Computed values

LaBiAl2O6 [R32], -1% biaxial strain in the (0001) plane by r²SCAN+D3(BJ)-ATM -> volume per atom 10.6 Å³/atom
hexagonal ordered Ta$_{0.5}$Nb$_{0.5}$N [No. 187], under biaxial strain of -3.6% in the (0001) plane by MACE-MPA-0 (machine-learned potential) -> energy relative to the unstrained structure 75.04 meV/atom, average in-plane normal stress (+ tensile, − compressive) -32.35 GPa
HfZrSi2O8 [C222] by PBE -> formation enthalpy -2.84 eV per atom
HfNiSi2 [Pmm2], at 20 GPa by PET-MAD-S 1.6 (machine-learned potential) -> volume per atom 13.0 Å³/atom
triclinic CuH$_{4}$VO$_{4}$ [No. 2] by LDA+U -> magnetic moment per atom 0.20 μ_B/atom
trigonal ordered Ge$_{0.875}$Si$_{0.125}$ [No. 156], under biaxial strain of +3% in the (0001) plane by r2SCAN -> volume per atom 23.6 Å³/atom
cubic VFeSb by PBEsol -> lattice parameter a 5.722 Å, density 8.102 g cm⁻³, average nearest-neighbor distance ⟨d$_{NN}$⟩ 2.478 Å [experimental value: a = 5.826 Å (polycrystal, 300 K, powder XRD)]
Ga2AlPAs2 [Pm] by PBE (remark: doubtful: it includes the strain energy of another functional's geometry) -> formation enthalpy -0.40 eV per atom
monoclinic GeSi$_{2}$ [No. 12], +1.2% axial strain in the [100] direction by MACE-MPA-0 (machine-learned potential) (remark: without LO-TO splitting) -> top zone-centre optical mode 407 cm⁻¹
rhombohedral La$_{2}$FeScO$_{6}$ [No. 148], +3% axial strain in the [0001] direction by PBE (remark: doubtful: the cells may be in different spin or electronic states, so their differences needn't come from the stated change) -> average DOS within approximately ±0.2 eV of the Fermi level 0.834 states/eV per atom, spin polarisation near the Fermi level -17.53 %, maximum spin magnetic moment on a single atom 2.231 Bohr magnetons, energy relative to the unstrained structure 34.55 meV/atom, uniaxial tensile stress (negative in compression) 4.757 GPa
Nb5Ge3 [I4/mcm] by PBE (remark: doubtful: it includes the strain energy of another functional's geometry) -> formation enthalpy -0.45 eV per atom
tetragonal Zn$_{2}$PbP$_{2}$ [No. 115] by PET-MAD-S 1.6 (machine-learned potential) -> volume per atom 19.8 Å³/atom
orthorhombic ordered MoS$_{1.5}$Te$_{0.5}$ [No. 44], -1.6% axial strain in the [100] direction by PET-MAD-S 1.6+D3(BJ) (machine-learned potential) -> energy relative to the unstrained structure 2.756 meV/atom, uniaxial tensile stress (negative in compression) -2.815 GPa
carbon, two-dimensional (2D) nanosheet, under an in-plane biaxial strain of +1.6% by PBEsol (remark: without LO-TO splitting) -> top zone-centre optical mode 1490 cm⁻¹
monoclinic ZrSi$_{3}$Ge$_{4}$ [No. 8] by PBE -> formation enthalpy -0.03 eV per atom
α-quartz SiO2 [P3221] by PBEsol -> calculated E$_{gap}$ 5.79 eV [experimental value: band gap 8.9 eV (hexagonal, direct)]